Calculated properties

TaSrO₃ [P4/mbm, tetragonal]; GGA-PBEsol; elastic constant C33: 422.9 GPa; elastic constant C44: 58.88 GPa; ν_H: 0.299; longitudinal wave velocity of the polycrystalline aggregate: 6.070 km/s; v_t (polycrystal): 3.251 km/s; elastic-constant Debye temperature T_D: 460.2 K
Cu₃YP [I4mm, tetragonal]; GGA-PBEsol (remark: without LO-TO splitting); highest-frequency Γ mode without LO–TO splitting: 355 1/cm
VBaSbO₆ [P312, trigonal]; r²SCAN (remark: doubtful: two programs disagree under PBEsol); lowest zone-center optical phonon frequency (negative if imaginary): 43.08 1/cm
SnAl₂SrO₆ [R-3, rhombohedral]; HLE17; electron effective mass: 0.52 mₑ
Au₆BSn₂ [Fm-3m, cubic], on the lattice of Ni6BSn2; HSE (remark: doubtful); electronic density of states near the Fermi level (within about 0.2 eV): 0.286 states/eV per atom
NbTaCs₂O₆ [R3m, rhombohedral]; r²SCAN; mean atomic volume: 15.1 Å³/atom
YClBr₂ [C2/m, monoclinic]; r²SCAN; calculated E_g: 4.50 eV
MnPtCaSi₂ [I-4m2, tetragonal]; GGA-PBEsol; bulk elastic modulus: 128 GPa
PdRuSi [F-43m, cubic]; HSE; electronic density of states near the Fermi level (within about 0.2 eV): 0.570 states/eV per atom; avg. Fermi velocity v_F: 6.300 10⁵ m/s
orthorhombic barium silicide [Pnma, orthorhombic], +0.8% biaxial strain in the (010) plane; GW (G₀W₀@r2SCAN); calculated lowest direct bandgap: 1.579 eV [experiment: BaSi2 (Pnma): smallest direct gap 1.39 eV (film, 500 nm, 295 K, direct absorption edge from photocurrent spectrum)]
Al₂AgS₃I [Cm, monoclinic]; TASK (remark: doubtful); hole conductivity effective mass (directional harmonic mean): 1.101 mₑ
BaHOBr [P6₃mc, hexagonal]; r²SCAN; mean atomic volume: 23.8 Å³/atom
In₂Rh₄NbTa₃ [Amm2, orthorhombic], +1.6% biaxial strain in the (010) plane, other dimensions held; HSE; electronic density of states near the Fermi level (within about 0.2 eV): 0.413 states/eV per atom; strain energy: 10.54 meV atom⁻¹; average in-plane normal stress (+ tensile, − compressive): 5.996 GPa
NbNiP₂ [P6₃/mmc, hexagonal]; GGA-PBEsol; electronic density of states near the Fermi level (within about 0.2 eV): 0.406 states/eV per atom; modulus of rigidity (Hill average): 110.3 GPa; VRH-averaged elastic modulus E: 279.1 GPa; elastic constant C11: 302.9 GPa; elastic constant C12: 144.0 GPa; elastic constant C13: 126.7 GPa
Al₂Ga₃PAs₄ [R3m, rhombohedral]; WC; electron effective mass: 0.09 mₑ
Al₅Ag₂ [C2/m, monoclinic], on the lattice of Co2Al5; r²SCAN; resistivity ρ at 300 K: 4.4 micro-ohm cm
Mo₃S₅Te [Cm, monoclinic]; rVV10; hole conductivity effective mass (directional harmonic mean): 0.890 mₑ
BClBrI [P2₁/m, monoclinic]; rVV10; calculated E_g: 3.01 eV
Al₄GaP₅ [I-4, tetragonal], -1.6% biaxial strain in the (001) plane; SCAN; calculated lowest direct bandgap: 2.187 eV
Al₂RbKO₄ [I-4, tetragonal]; HSE (remark: doubtful: it includes the strain energy of another functional's geometry); energy relative to the composition-weighted average of RbAlO₂ and KAlO₂ in their I-42d forms: 4.877 meV atom⁻¹
SnHf₂S₄Se₂ [Cm, monoclinic]; DD-r2SCANH+SOC; calculated lowest direct bandgap: 1.639 eV
MgSiS₃ [R-3, rhombohedral]; r2SCAN+D3(BJ)-ATM; ε_∞ (isotropic average): 6.489; static refractive index n(0) averaged over directions: 2.547
CdSn₂O₂Cl₂ [C2/m, monoclinic]; BEEF-vdW; mean atomic volume: 24.0 Å³/atom
K₂Ca₂SbBi [P4mm, tetragonal]; HISS+SOC; electron effective mass: 0.21 mₑ
Zr₃HfSeTe₇ [Pm, monoclinic]; r2SCAN+D3(BJ); mean atomic volume: 30.3 Å³/atom
BaTiSe3 [P4mm]; r²SCAN; ΔH_f: -1.68 eV/atom
Ta2WTi [Fm-3m], on the lattice of Ta2WCu; LDA (VWN); electronic density of states near the Fermi level (within about 0.2 eV): 1.371 states/eV per atom; avg. Fermi velocity v_F: 4.922 10⁵ m/s
TaGe [Fm-3m, cubic]; GGA-PBEsol (remark: without LO-TO splitting); highest-frequency Γ mode without LO–TO splitting: 244 1/cm
TiSn₂S₂Se₄ [P-3m1, trigonal]; rVV10; lowest zone-center optical phonon frequency (negative if imaginary): -107.6 1/cm
HgNa₂SiSSe₃ [Cm, monoclinic]; GGA-PBEsol; modulus of rigidity (Hill average): 10.55 GPa; VRH-averaged elastic modulus E: 28.22 GPa; ν_H: 0.338; longitudinal wave velocity of the polycrystalline aggregate: 3.064 km/s; v_t (polycrystal): 1.516 km/s
B₄Al₂PSb₅ [P3m1, trigonal]; DFT-LDA; calculated E_g: 0.00 eV
In₄CdMgO₈ [F-43m, cubic]; PET-MAD-S 1.6 (machine-learned potential); modulus of rigidity (Hill average): 51.39 GPa; VRH-averaged elastic modulus E: 137.9 GPa; elastic constant C11: 191.8 GPa; elastic constant C12: 122.4 GPa; elastic constant C44: 66.87 GPa; ν_H: 0.342